Simulation summary

crystal, symmetry, system, method, remark, work function φ [eV], expt.
moncheite (platinum ditelluride), -, "(11-20)-oriented surface, 10.1 Å thick layer", revPBE, -, 4.68, "PtTe2 (1T, P-3m1): work function = 4.65 eV (single crystal, (001) face, ultraviolet photoelectron spectroscopy)"
CoPdGe, P4/nmm, "(100) surface, 5.4 Å film", optB88-vdW, -, 4.67, -
monoclinic Ni2Cu5(100) slab, "C2/m, monoclinic", 4.1 Å thick layer, DFT (r2SCAN), -, 4.54, -
monoclinic FeCoSi4(001) slab, "C2/m, monoclinic", 6.4 Å thick layer, DFT-PBEsol, doubtful, 4.75, -